Calculated properties

RbCs2P in Fm-3m by GGA-PBEsol (remark: without LO-TO splitting) -> top zone-centre optical mode 111 cm⁻¹
AuCuSb in F-43m, #216, using the AuSnSb cell parameters by r2SCAN meta-GGA (remark: without LO-TO splitting) -> top zone-centre optical mode 69 cm⁻¹
Pt5Pb3 in Cmmm, #65, using the Rh5Pb3 cell parameters by r2SCAN meta-GGA (remark: without LO-TO splitting) -> top zone-centre optical mode 173 cm⁻¹
IrGe2 in P6/mmm by PET-OMat-S (machine-learned potential) (remark: without LO-TO splitting) -> top zone-centre optical mode 196 cm⁻¹
LiZrBi in P4/nmm, #129, using the ScZrBi cell parameters by GGA-PBEsol (remark: without LO-TO splitting) -> top zone-centre optical mode 252 cm⁻¹
niobium disulfide in R-3m, #166, (0001) biaxial strain, ε = -1% by HSE06+D3(BJ) (remark: without LO-TO splitting) -> top zone-centre optical mode 442 cm⁻¹; vs measured: unstrained NbS2 (3-layer polytype, R3m): highest zone-centre phonon 450 cm⁻¹ (Raman spectroscopy)
Y2ScPt6Pd3 in C2/m, #12 by r2SCAN meta-GGA (remark: without LO-TO splitting) -> top zone-centre optical mode 218 cm⁻¹
TiCoMo in Imma, #74 by GGA-PBEsol (remark: without LO-TO splitting) -> top zone-centre optical mode 352 cm⁻¹
ZnNi2Sb in Fm-3m by r2SCAN meta-GGA (remark: without LO-TO splitting) -> top zone-centre optical mode 178 cm⁻¹
Y2CN2O2 in P63/mmc, #194, +1.5% uniaxial deformation along [0001] by GGA-PBEsol (remark: without LO-TO splitting) -> top zone-centre optical mode 2193 cm⁻¹
CaYCdAg in F-43m, #216 by GGA-PBEsol (remark: without LO-TO splitting) -> top zone-centre optical mode 187 cm⁻¹
ordered PdIn0.5Ga0.5 in P4/mmm, #123 by GGA-PBEsol (remark: without LO-TO splitting) -> top zone-centre optical mode 179 cm⁻¹
ordered In0.5Al0.5P in P-4m2, #115, at a pressure of 2 GPa by BLYP (remark: without LO-TO splitting) -> top zone-centre optical mode 414 cm⁻¹
Cd2B in P-3m1 by GGA-PBEsol (remark: without LO-TO splitting) -> top zone-centre optical mode 566 cm⁻¹
CdZn2Te3 in Cc by bond-order (force field) (remark: without LO-TO splitting) -> top zone-centre optical mode 239 cm⁻¹
TiGeO4 in I-4m2, #119 by rigid-ion Morse (force field) (remark: without LO-TO splitting) -> top zone-centre optical mode 814 cm⁻¹
In3Al2P3As2 in Imm2, +2% biaxial strain in the (001) plane by HSE06 hybrid DFT (remark: without LO-TO splitting) -> top zone-centre optical mode 406 cm⁻¹
Mg4CuGa in I422, #97, (100) biaxial strain, ε = -1.5% by PET-MAD-S 1.6 (machine-learned potential) (remark: without LO-TO splitting) -> top zone-centre optical mode 276 cm⁻¹
MnCo in Pmma, #51, at a pressure of 8 GPa by MEAM (force field) (remark: without LO-TO splitting) -> top zone-centre optical mode 279 cm⁻¹
titanium digermanide in I4/mmm, #139 by HSE06 hybrid DFT (remark: without LO-TO splitting) -> top zone-centre optical mode 198 cm⁻¹
As3P in P-1, #2 by rVV10 (remark: without LO-TO splitting) -> top zone-centre optical mode 323 cm⁻¹
NbNi2 in Immm, #71, +3.6% biaxial strain in (001), no Poisson relaxation by GGA-PBEsol (remark: without LO-TO splitting) -> top zone-centre optical mode 215 cm⁻¹
B1 indium nitride, (110) biaxial strain, ε = -0.8% by HSE06 hybrid DFT (remark: without LO-TO splitting) -> top zone-centre optical mode 310 cm⁻¹; vs measured: InN (F-43m): highest zone-centre phonon 457 cm⁻¹ (film, Raman scattering)
Ca2Au2SeTeF2 in P4mm, #99 by HISS (remark: without LO-TO splitting) -> top zone-centre optical mode 293 cm⁻¹
Sc4PAs3 in Cmmm, +3% uniaxial strain along [010], other dimensions held by GGA-PBEsol (remark: without LO-TO splitting) -> top zone-centre optical mode 296 cm⁻¹
Cr3MnGa2 in P4mm, #99 by GGA-PBEsol (remark: without LO-TO splitting) -> top zone-centre optical mode 379 cm⁻¹
ordered MgSe0.5Te0.5 in I-42d, #122, (100) biaxial strain, ε = -1.5% by GGA-PBEsol (remark: without LO-TO splitting) -> top zone-centre optical mode 302 cm⁻¹
CuCdAlTe3 in Cm, #8 by GGA-PBEsol (remark: without LO-TO splitting) -> top zone-centre optical mode 320 cm⁻¹
WMoVC3 in P-6, #174 by r2SCAN meta-GGA (remark: without LO-TO splitting) -> top zone-centre optical mode 669 cm⁻¹
Ti2VSi2Ge in Cmmm, #65 by r2SCAN meta-GGA (remark: without LO-TO splitting) -> top zone-centre optical mode 395 cm⁻¹
LiSc2NbO6 in R3, #146, +4.5% biaxial strain in (0001), no Poisson relaxation by r2SCAN meta-GGA (remark: without LO-TO splitting) -> top zone-centre optical mode 694 cm⁻¹
PtFe2 in Fm-3m by HSE06 hybrid DFT (remark: without LO-TO splitting) -> top zone-centre optical mode 197 cm⁻¹